Calculated properties

alpha-PbO2-type tin dioxide [Pbcn], (100) face, film thickness 9.5 Å
functional: HSE06@PBE
calculated band gap: 2.75 eV
lab value: SnO2 (Pbcn): band gap 3.79 eV (film, (100) face, optical transmittance)

monoclinic Mo1 Se1 Te1 [Cm], two-dimensional structure, layer count 1
functional: r²SCAN+rVV10
cleavage energy: 0.40 J/m²

monoclinic Ga1 In1 O3 [Cm]
functional: HSE06@PBE
calculated band gap: 3.00 eV
lab value: Ga1 In1 O3 (β-Ga2O3 type, C2/m): band gap 3.3 eV (approximate)

NiSi2 [Fm-3m]
functional: GGA-PBE
density of states within about 0.2 eV of the Fermi level: 0.296 states/eV per atom
mean Fermi velocity: 6.689 10⁵ m/s

monoclinic Ga2 In1 P3 [P2₁], V_In⁰, calculated in a cell of 24 atoms
functional: HSE
remark: doubtful
net spin moment of the cell: 0.500 μB
largest spin moment on one atom: 0.288 μB

hexagonal palladium(II) selenide [P6₃/mmc]
functional: GGA-PBEsol
volume: 17.8 Å³ per atom
lab value: PdSe (P42/mbc): volume 19.50 Å³/atom (153 K, diffraction)

tetragonal As2 Ba1 Co1 Ni1 [I4̄m2], (100) face, film thickness 7.9 Å
functional: LDA
remark: doubtful: it includes the strain energy of another functional's geometry
surface energy: 1.04 J/m²

triclinic As3 H2 Na1 O9 [P1̄], V_H⁰ (site 2 of 2), 30-atom cell, chemical potentials of the pure elements
functional: r²SCAN
remark: doubtful: it includes the strain energy of another functional's geometry
formation energy: 3.32 eV

orthorhombic cadmium orthosilicate [Pbam], (010) face, film thickness 4.9 Å
functional: LDA
surface energy: 1.51 J/m²

orthorhombic ordered Zr₁.₅Hf₁.₅N₄ [Imm2], V_Zr⁰ (6-fold site), calculated in a cell of 28 atoms
functional: HSE
remark: doubtful: the moment doesn't fit the electron count, so bands are partly filled on this k-mesh
calculated widest gap near the Fermi level: 0.771 eV
calculated gap between filled and empty levels: 0.000 eV
net spin moment of the cell: 2.5 μB
largest spin moment on one atom: 0.328 μB

HgGeNAs [P3m1], (11-20) surface, 3.9 Å film
functional: PBEsol+D3(BJ)
remark: doubtful: it includes the strain energy of another functional's geometry
surface energy: 0.66 J/m²

tetragonal Mg1 O4 Rh2 [I4₁/amd], Ir_Rh, 1 out of 8
functional: HSE
calculated widest gap near the Fermi level: 2.546 eV
calculated gap between filled and empty levels: 2.546 eV